First-principles data

orthorhombic cobalt nickel silicide (Co3Ni2Si10) [#71], (001) biaxial strain, ε = +2% by r2SCAN => DOS within ~0.4 eV of E_F 0.210 states/eV per atom, strain energy 10.29 meV per atom, mean in-plane stress σ_∥ (positive = tensile) 6.457 GPa
orthorhombic GaAlPAs [#25], uniaxial strain ∥ [010]: -0.8% by PBEsol => a 3.934 angstrom, b-axis lattice constant 3.904 angstrom, unit cell dimension c 5.579 angstrom, density 3.926 g/cm^3, average nearest-neighbor distance ⟨d_NN⟩ 2.390 angstrom, shortest P–neighbor distance in the first coordination shell 2.374 angstrom
L12 PtNi3 by MACE-MPA-0 (machine-learned potential) => G_VRH 92.86 GPa, Young's modulus E in the Hill approximation 243.2 GPa, second-order elastic constant C11 292.3 GPa, second-order elastic constant C12 172.9 GPa, second-order elastic constant C44 124.9 GPa, isotropic Poisson ratio (VRH) 0.309
trigonal SrAs2O6 [#162], at 8 GPa by PBE (remark: without LO-TO splitting) => highest Γ-point phonon frequency 745 cm⁻¹
rhombohedral Nb4TiCN4 [#160] by LDA => calculated E_gap 0.00 eV
rhombohedral ZnSiN2 [#166], (0001) biaxial strain, ε = -3% by PBE => calculated minimum direct band gap 3.072 eV
β-Sn3N4 by PBE (remark: doubtful: the gap is so narrow that the bands may be inverted) => directional harmonic mean hole mass ⟨1/m_h*⟩⁻¹ 2.914 mₑ
monoclinic zirconium platinum selenide (ZrPt3Se8) [#10], (001) biaxial strain, ε = -0.8% by PBE+D3(BJ) => longest Zr–X distance (X = first-shell neighbor) 2.690 angstrom, out-of-plane strain ε_⊥ for the (001) orientation 1.144 %
cubic CsSnBr3, (110) biaxial strain, ε = -0.5% by LDA => calculated minimum direct band gap 0.186 eV
monoclinic CdMgSSe [#8] by HSE06@PBE => calculated minimum direct band gap 2.528 eV
trigonal As2Te2ClI [#156] by PBE+D3(BJ) => density 5.501 g/cm^3, average nearest-neighbor distance ⟨d_NN⟩ 2.823 angstrom, a 3.952 angstrom, unit cell dimension c 12.66 angstrom, average of the 6 shortest interatomic distances from the As site 2.844 angstrom
PtNi3AuZn3 [P-4m2], +0.8% biaxial strain in the (100) plane by PBE (remark: doubtful: the average over energy may be far from the value at the Fermi level itself, and can even change the other way) => DOS within ~0.2 eV of E_F 0.670 states/eV per atom
trigonal scandium aluminum nitride (ScAl3N4) [#156] by TPSS => directional harmonic mean hole mass ⟨1/m_h*⟩⁻¹ 1.375 mₑ
orthorhombic yttrium rhenium boride (Y3ReB7) [#63] by PBEsol => volume 11.6 Å³/atom; vs observed: volume = 11.98 Å³/atom (diffraction)
tetragonal rubidium zinc chloride (Rb3ZnCl5) [#140] by PET-OMat-S (machine-learned potential) => bulk modulus K 12 GPa
orthorhombic manganese rhodium carbide (Mn2RhC2) [#63] by PBE => volume 9.9 Å³/atom
trigonal Bi4Sb2Te5Se [#156], (0001) biaxial strain, ε = +1% by PBE+D3(BJ) (remark: doubtful: the gap is so narrow that the bands may be crossed or inverted) => calculated minimum direct band gap 0.117 eV
tetragonal TiNbCuAl5 intermetallic [#123] by PET-MAD-S 1.6 (machine-learned potential) (remark: without LO-TO splitting) => highest Γ-point phonon frequency 359 cm⁻¹
gray tin (Sn) by GFN1-xTB (tight binding) => empirically estimated Vickers hardness 2.668 GPa, longitudinal acoustic velocity (polycrystalline average) 3.791 km s⁻¹, v_t (polycrystal) 1.757 km s⁻¹, elastic Debye temperature θ_D 181.1 K; vs observed: Debye temperature = 210 K (gray, calorimetric, low-temperature limit); Sn (I41/amd): Vickers hardness = 5 kgf/mm² (typical value), longitudinal speed of sound = 3.32 km/s (polycrystal, 295 K); Sn (β-Sn (white), I41/amd): transverse speed of sound = 1650 m/s (293 K)
TiTaNbN3 [C2] by LDA => calculated E_gap 0.00 eV
rhombohedral SbFeO3 [#160], [0001] axis strained by +1.5%, remaining dimensions unchanged by r2SCAN+rVV10 => calculated E_gap 1.76 eV
InGaS3 [Cm], +1.5% biaxial strain in the (010) plane by LDA => volume 20.8 Å³/atom
rhombohedral cadmium silicide (CdSi2) [#166] by MACE-MPA-0 (machine-learned potential) => volume 20.6 Å³/atom
monoclinic Ge2Sb2Te5 [#8], (100) biaxial strain, ε = +3.6% by PBEsol => mean in-plane stress σ_∥ (positive = tensile) 2.744 GPa